C1b MnNiSb was studied in PBE, where its a equals 5.909 Å. Experimentally, it has a = 5.93 Å (half-Heusler).
MoPt2-type VPt₂ was studied in RPBE, where its spin moment per V atom equals 0.00 μB.
orthorhombic Ba₂GdInSe₅ [Cmc2₁] was studied in HSE06+D3, where its computed band gap equals 2.03 eV. In the lab, it shows a band gap of 2.24 eV (diffuse reflectance).
CsErZnSe3 [Cmcm] was studied in r2SCANh, where its V/N equals 30.0 Å³/atom. In the lab, it shows a volume of 29.45 Å³/atom (153 K, diffraction).
rhombohedral bismuth(III) telluride [R3̄m] was studied in vdW-DF2, where its E_f equals -0.21 eV atom⁻¹. In experiments on it, the formation enthalpy is -77.4 kJ/mol (298 K).
Within r2SCAN0, B20 MnSi [P213] is found to have a V/N of 13.9 Å³/atom. As measured, it has a volume of 11.84 Å³/atom (diffraction).
rock salt magnesium sulphide (on the r2SCAN structure) was studied in RPA, where its E_f equals -1.76 eV atom⁻¹. As measured, it has a formation enthalpy of -348 kJ/mol (niningerite, 298.15 K).
Within HSE06 with spin-orbit coupling, monoclinic Cs₂SnP₂Se₆ [P2₁/c] (on the r2SCAN+rVV10 structure) is found to have a computed direct gap E_g^dir of 2.69 eV. Measurements on it find a band gap of 2.06 eV (monoclinic).
bowieite (rhodium sesquisulfide) was studied in optB86b-vdW, where its V/N equals 15.7 Å³/atom. Experimentally, it has a volume of 15.54 Å³/atom (diffraction).
Ni3B [Pnma] was studied in optB88-vdW, where its a equals 5.172 Å, its lattice constant b equals 6.645 Å and its length of lattice vector c equals 4.411 Å. When it is measured, a = 5.227, b = 6.613, c = 4.39 Å (powder XRD, on the paper's own axes).
Within HSE06, corrected for spin-orbit coupling, hexagonal lithium iodate is found to have a computed band gap of 5.35 eV. As measured, it has a band gap of 4.37 eV (room-temperature experimental gap).
Within vdW-DF3-opt2, siderite (ferrous carbonate) [R3̄c] is found to have a spin moment per Fe atom of 3.34 μB. When it is measured, the ordered moment is 5 μB (calcite type, for Fe, neutron diffraction).